compound; symmetry; system; method; remark; result; measured
tetragonal ordered PtGe0.5Si0.5; No. 129; -; HSE06; doubtful: it includes the strain energy of another functional's geometry; heat of formation -0.62 eV atom⁻¹; -
orthorhombic Ni2Cr; No. 69; -; MS1; -; magnetic moment 0.15 μB/atom; -
Hf3In2; R-3m; -; r2SCAN; -; "length of lattice vector a 4.944 Å; unit-cell edge length c 15.30 Å; theoretical density 11.77 g cm⁻³; average distance from each atom to its closest neighbor 2.962 Å; d_min(In–first shell) 2.887 Å; largest In–ligand distance in the first coordination shell 3.612 Å"; -
tetragonal SiO2; No. 141; uniaxial strain ε = -1% along [100]; PBEsol; -; theoretical direct gap Eg,dir 5.781 eV; unstrained SiO2 (P42/mnm): optical gap = 8.75 eV (single crystal, 290 K, optical absorption threshold)
monoclinic ZnPtCu3; No. 15; -; PBEsol; -; "average DOS within approximately ±0.2 eV of the Fermi level 0.316 states/eV per atom; arithmetic mean of the Voigt and Reuss shear moduli 47.29 GPa; Hill Young's modulus EH 130.3 GPa; Poisson's ratio (Voigt–Reuss–Hill average) 0.378; polycrystalline longitudinal sound velocity 4.492 km s⁻¹; S-wave velocity of the polycrystalline material 1.989 km s⁻¹"; -
Nb3Te2; I4/mmm; -1.5% uniaxial strain along [110]; vdW-DF2; -; average DOS within approximately ±0.2 eV of the Fermi level 0.477 states/eV per atom; -
orthorhombic CoIr2Fe; No. 59; (001) in-plane biaxial strain of +2%; PBEsol+SOC; -; magnetic moment 0.64 μB/atom; -
cubic MnCr4AgSe8; No. 216; -; PBEsol; -; "length of lattice vector a 10.49 Å; theoretical density 5.760 g cm⁻³; average distance from each atom to its closest neighbor 2.468 Å; d_min(Ag–first shell) 2.514 Å; largest Ag–ligand distance in the first coordination shell 2.514 Å"; -
AgCdSbS4; I-4; -; HSE06; -; heat of formation -0.29 eV atom⁻¹; -
SiS; Cmc21; +1.5% uniaxial strain along [100]; LDA; -; "strain energy per atom 2.361 meV/atom; uniaxial stress (tension positive) 2.439 GPa"; -
monoclinic NbAlO4; No. 12; uniaxial strain ε = +1.6% along [010]; r2SCAN; -; theoretical direct gap Eg,dir 4.197 eV; -
monoclinic TaCsBr6; No. 12; -; PBEsol; -; "lowest zone-centre optic mode frequency (negative when imaginary) 24.25 cm⁻¹; mean electronic dielectric constant ε∞ 3.809; n_avg (long-wavelength limit, mean over directions) 1.952"; -
tetragonal RuRh6Cr; No. 123; -; PBEsol; -; lowest zone-centre optic mode frequency (negative when imaginary) 140.1 cm⁻¹; -
tetragonal MnS; No. 136; 10 GPa; HSE06; -; magnetic moment 0.00 μB/atom; -
rhombohedral Be4HgSSe4; No. 160; -; r2SCAN; -; average volume per atom 18.7 Å³/atom; -
trigonal Hf6C2B; No. 162; P-31m configuration, 33% heteroatomic pairs; r2SCAN; -; "average DOS within approximately ±0.4 eV of the Fermi level 0.664 states/eV per atom; relative energy taking the P-31m atomic ordering with 67% unlike-species pairs as zero 17.81 meV/atom"; -
orthorhombic Nb5B6; No. 65; -; r2SCAN; -; largest B–ligand distance in the first coordination shell 1.884 Å; -
Hf2Pt2Se5Te3; Pm; -; optB88-vdW; doubtful: it includes the strain energy of another functional's geometry; heat of formation -0.69 eV atom⁻¹; -
trigonal Ni2IrV2Si4; No. 156; -; PET-OMat-S (machine-learned potential); -; "stiffness matrix element C44 67.08 GPa; Poisson's ratio (Voigt–Reuss–Hill average) 0.375; polycrystalline longitudinal sound velocity 5.740 km s⁻¹; S-wave velocity of the polycrystalline material 2.570 km s⁻¹; θD from the mean sound velocity 354.7 K"; -
TaNb7; I4/mmm; -; GFN1-xTB (tight binding); -; bulk modulus 112 GPa; -
monoclinic TaPCl; No. 8; (001) in-plane biaxial strain of -2%; MS0; -; average DOS within approximately ±0.2 eV of the Fermi level 0.342 states/eV per atom; -
orthorhombic PbTa3C; No. 63; -; HSE06; -; average DOS within approximately ±0.2 eV of the Fermi level 0.436 states/eV per atom; -
Zr5PtFe4; P4/mmm; spins ferromagnetic; rMS-RPBEl; doubtful; average volume per atom 16.6 Å³/atom; -
Cd2LaNi; Cmcm; -; LDA; -; average DOS within approximately ±0.2 eV of the Fermi level 0.498 states/eV per atom; -